Simulation summary

| formula | space group | system | lab value | method | remark | result |
|---|---|---|---|---|---|---|
| TaFeNi2 | P4/mmm | - | - | SCAN | - | computed VBM–CBM gap 0.00 eV |
| chalcopyrite CuInSe2 | I-42d | - | volume 24.30 Å³/atom (293 K, diffraction) | AM05 | - | mean atomic volume 25.0 A^3/atom |
| InSb2Te4 | - | ultrathin sheet | - | rev-vdW-DF2 | - | WF 4.85 eV |
| alpha-TiAu | - | - | - | DFT (PBEsol) | - | E_form -0.47 eV/atom |
| Ge2BiAsSe2 | Cm | 1 + 1 superlattice | - | r²SCAN+D3(BJ) | - | mean atomic volume 26.9 A^3/atom |
| GeZrO3 | R3m | - | - | r2SCAN meta-GGA | doubtful | effective mass of electrons 1.12 m₀ |
| ordered CaPb2Te1.5Se1.5 | Pmmm | 1 + 1 superlattice | - | DFT (PBEsol) | - | computed VBM–CBM gap 0.68 eV |
| Mn2CoNiSi2 | Pmc21 | 1 + 1 superlattice | - | r2SCAN meta-GGA | - | density of states within about 0.4 eV of the Fermi energy 0.465 states/eV per atom; spin polarization near the Fermi level -45.93 %; highest spin magnetic moment among all atomic sites 3.348 μB |
| Hg5ZnSeSTe4 | P3m1 | 1 + 1 superlattice | - | DFT-LDA | doubtful: it includes the strain energy of another functional's geometry | E_form -0.17 eV/atom |
| Cu2C2N2SeS | P3m1 | 2 + 2 superlattice | - | HSE06 hybrid DFT | - | effective mass of electrons 0.51 m₀ |
| MnFeW2P4 | P-6m2 | 2 + 2 superlattice | - | DFT (PBEsol) | - | magnetic moment per atom 0.20 μB per atom |
| LaPt4 | I4/mmm | - | - | LDA+SOC | - | computed VBM–CBM gap 0.00 eV |
| TaVPd | P4mm | 1 + 1 superlattice | - | DFT-LDA | doubtful: it includes the strain energy of another functional's geometry | E_form -0.18 eV/atom |
| ordered RuPSe0.5S0.5 | Pc | 2 + 2 superlattice | - | mTASK | - | effective mass of electrons 1.08 m₀ |
| Mg4ZnSiAl4 | Pmma | 2 + 2 superlattice | - | r2SCAN meta-GGA | - | mean atomic volume 18.0 A^3/atom |
| MgZnO2 | P3m1 | 2 + 2 superlattice | - | r²SCAN+rVV10 | - | mean atomic volume 11.7 A^3/atom |